At the r2SCAN level, a (001)-oriented surface of monoclinic BiO4Ru (P2_1/c) (thickness t = 3.7 Å) shows a calculated band gap of 0.00 eV.
At the HSE06 level, a (11-20)-oriented surface of rhombohedral CuF6Ni (R-3) (thickness t = 9.7 Å) (remark: doubtful: the run may have ended in a false, metastable or unconverged electronic or spin state) shows a calculated band gap of 2.06 eV.
At the HSE06+D3 level, a two-dimensional (2D) nanosheet of monoclinic Hf3S3Se2Te (Cm) (number of layers: 2) shows a calculated band gap of 0.66 eV.
At the TM level, ZrAgZn2 (Fm-3m) shows a calculated band gap of 0.00 eV.
At the optB86b-vdW level, orthorhombic Al3P2Sb (Imm2) shows a calculated band gap of 0.75 eV.
At the HSE06 level, monoclinic Cr2Ga2S3Se3 (Cm) shows a calculated band gap of 1.45 eV.
At the LDA (VWN) level, a (10-10)-oriented film of SnTi2 (thickness ~8 Å, Ga replacing the outermost Sn atoms) shows a calculated band gap of 0.00 eV.
According to HSE06, a (001)-oriented surface of orthorhombic CrS3Sb (Pnma) (thickness t = 6.3 Å) has a calculated band gap of 2.06 eV. In experiments on bulk CrS3Sb (Pnma), the band gap is 0.9 eV (resistivity against temperature).